DFT results

compound & space group & case & method & result & expt. \\
\hline
S2SeSn2Te & P3m1, #156 & - & vdW-DF3-opt1 & cell volume per atom 25 Å^3/atom & - \\
LaMn2Ge2N & Cmmm & -1% biaxial strain in the (001) plane & hybrid DFT (HSE06) & net magnetization 0.0 Bohr magnetons per atom & - \\
Ta2V5 & I4/mmm, #139 & same cell size and shape as Ta2Nb5 & DFT (r2SCAN) & lowest zone-center optical phonon frequency (negative if imaginary) 18.43 cm^-1 & - \\
Au3Nb2 & Fmmm, #69 & - & DFT (PBEsol) & cell volume per atom 17 Å^3/atom & - \\
LuO3Y & P21/m, #11 & - & DFT (r2SCAN) & electron band mass 0.57 m₀ & - \\
BaIn3Mg & I-4m2, #119 & - & hybrid DFT (HSE06) & density of states within about 0.2 eV of the Fermi energy 0.269 states/eV per atom & - \\
Br6CaSn2 & R-3m, #166 & - & DFT-LDA & computed band gap 1.9 eV & - \\
MoNb2Ti & Cmm2, #35 & - & DFT (r2SCAN) & λ 1.434; electron mean free path at 300 K 1.792 nm & MoNb2Ti (alloy, Im-3m): electron–phonon coupling constant 0.55 (by McMillan's formula, McMillan formula from Tc and Debye temperature) \\